Crystal & Symmetry & System & Functional & Remark & Result & experiment \\
\hline
MnP-type PtSi & - & - & AM05 & - & ΔE$_{f}$ -0.8 eV/atom & formation enthalpy = -120 kJ/mol (298.15 K) \\
Sn2SiGeSe8 & P-1 & at 4 GPa & revPBE & - & DOS within ~0.4 eV of E$_{F}$ 0.277 states/eV per atom & - \\
LiAgGeS3 & P21 & +2% biaxial strain in the (001) plane & WC & - & calculated minimum direct energy gap 1.390 eV & - \\
GaAlO$_{3}$ & #160 & - & PBE+D3(BJ) & without LO-TO splitting & highest phonon wavenumber at q = 0 (without LO–TO splitting) 721 1/cm & - \\
TaCl$_{2}$I$_{2}$ & #71 & - & rev-vdW-DF2 & - & volume 30 Å^3/atom & - \\
TiSiO$_{4}$ & #65 & +1.5% biaxial strain in the (001) plane & GW (G0W0 from PBE) & - & calculated band-gap energy 2.8 eV & - \\
pyrochlore Bi$_{2}$Os$_{2}$O$_{7}$ & - & +1.5% biaxial strain in the (001) plane, other dimensions held & r2SCAN meta-GGA & - & E(ε) − E(0) 7.238 meV per atom; mean biaxial stress (tension positive) 6.381 GPa & - \\
InGaAl2Se6 & R3 & +2.4% biaxial strain in the (0001) plane & DFT (PBE) & - & volume 23 Å^3/atom & - \\